DFT results

Ni1 V1 in Pm3̄m by HSE06 => calculated band gap 0.0 eV
MgAg2SiS4 in Pmn21 by HLE16 => hole mass (harmonic mean over directions) 1.266 m_e
Li3VS2Se2 in Cmm2 by PET-MAD-S 1.6 (machine-learned potential) => volume 27 Å³ per atom
Ir2 Zn1 Zr1 in P4/mmm, (110)-plane biaxial strain: +1.5%, cell clamped out of plane by vdW-DF3-opt1 => density of states within about 0.2 eV of the Fermi level 0.238 states/eV per atom, mean Fermi velocity 5.704 10⁵ m/s, energy relative to the unstrained cell 10.72 meV/atom, mean in-plane stress, positive in tension 7.318 GPa
Zn2AlBiO6 in R3, -3% biaxial strain in the (11-20) plane by PBEsol (remark: without LO-TO splitting) => top optical phonon 646 cm⁻¹
As1 Sb1 Sn1 Sr2 in P2₁/m by r2SCAN => calculated band gap 0.5 eV
La1 Mo1 N3 in Pmc2₁, +1.6% uniaxial deformation along [010] by PBEsol => volume 13 Å³ per atom
Ga2AlBP4 in Amm2, -4.5% uniaxial strain along [010], other dimensions held by HSE06 => calculated band gap 1.4 eV
W3Ru in Immm by r2SCAN+SOC => density of states within about 0.2 eV of the Fermi level 0.757 states/eV per atom, mean Fermi velocity 4.307 10⁵ m/s
Cu1 Ir1 Zr4 in Cmmm by PBEsol => elastic Debye temperature 315.1 K
Pb2GeSi5 in P3m1 by PET-OMat-S (machine-learned potential) => energy of formation 0.3 eV per atom
GeF4 in I-43m, at 2 GPa by HSE06+D3 (remark: without LO-TO splitting) => top optical phonon 762 cm⁻¹
Ag1 O2 Rh1 in P6₃/mmc by r2SCAN => calculated band gap 0.9 eV [experimental value: Ag1 O2 Rh1 (R-3m): optical gap 1.7 eV (the onset of absorption, at an unstated temperature, by diffuse reflectance, on a powder in KBr)]
Al1 B4 N5 in I4̄, (001)-plane biaxial strain: +4.5% by PET-MAD-S 1.6 (machine-learned potential) => mean lattice thermal conductivity at 300 K 99.68 W/(m K), lattice thermal conductivity across the c axis at 300 K 97.95 W/(m K), lattice thermal conductivity along the c axis at 300 K 103.2 W/(m K), mean lattice thermal conductivity at 300 K with a single isotope of each element 106.0 W/(m K)
Ag1 Cl2 Cs2 F4 Tl1 in I4/mmm by r2SCAN (remark: doubtful: the cell and its end members may not have kept one structure) => energy of mixing from Cs2AgTlF6 and Cs2AgTlCl6 in the Fm-3m structure 53.22 meV/atom
As1 B3 P1 Sb1 in Cm, +0.8% uniaxial deformation along [100] by DD-RSH-CAM => calculated band gap 1.2 eV
Rb2NbO3F in I4mm by PBEsol => mean electronic relative permittivity 3.842, long-wavelength refractive index (mean over directions) 1.960, birefringence (extraordinary less ordinary index) -0.349
NiAs-type baria in P6₃/mmc, (101̄0)-plane biaxial strain: -2% by PET-OMAD-S+D3(BJ) (machine-learned potential) => energy relative to the unstrained cell 6.395 meV/atom, mean in-plane stress, positive in tension -2.624 GPa
Al4 Pt1 Si1 in R3̄m by HSE03 => calculated band gap 0.0 eV
Ge1 Nb1 Ni1 in I4/mmm by PBEsol => volume 14 Å³ per atom
Ba1 F1 Se2 Y1 in P4/mmm by BEEF-vdW => bulk modulus 53 GPa
BaCu2S2 in I41/amd by PBEsol => calculated smallest direct gap 1.413 eV [experimental value: BaCu2S2 (α, Pnma): band gap 2.3 eV]
wolframite-type scandium orthoniobate in P2/c, -2% uniaxial deformation along [001] by MACE-MPA-0+D3(BJ) (machine-learned potential) => energy relative to the unstrained cell 3.010 meV/atom, uniaxial stress, positive in tension -4.050 GPa
Ni2Si3 in P63/mmc by r2SCAN => bulk modulus 172 GPa
Mg1 N1 O1 Y1 in P4/mmm by LDA => mean electron mass 0.22 electron masses
VS2 in R-3m, -1.6% biaxial strain in the (0001) plane by HSE06+D3(BJ) => lowest optical phonon at the zone centre (negative if imaginary) 268.4 cm⁻¹
Cu4 Ti1 in I4/m by EAM (force field) (remark: without LO-TO splitting) => top optical phonon 283 cm⁻¹
ordered Ba₀.₅Sr₀.₅FeC₃ in Fm3̄m, using the BaSrFe₂O₆ cell parameters by PBEsol+SOC => calculated band gap 0.0 eV
ordered Si₀.₁Ge₀.₉ in I4̄m2, -0.8% uniaxial deformation along [110] by PBEsol => volume 22 Å³ per atom
ordered Al₂Se₁.₅S₁.₅ in P1 by r2SCAN+rVV10 => volume 23 Å³ per atom
Ag3 Al1 La1 in Cm by rev-vdW-DF2 (remark: doubtful: it includes the strain energy of another functional's geometry) => energy of formation -0.2 eV per atom
ordered CuGa₀.₂₅Al₀.₇₅ in P4/mmm by HSE06 (remark: doubtful: it includes the strain energy of another functional's geometry) => energy of formation -0.1 eV per atom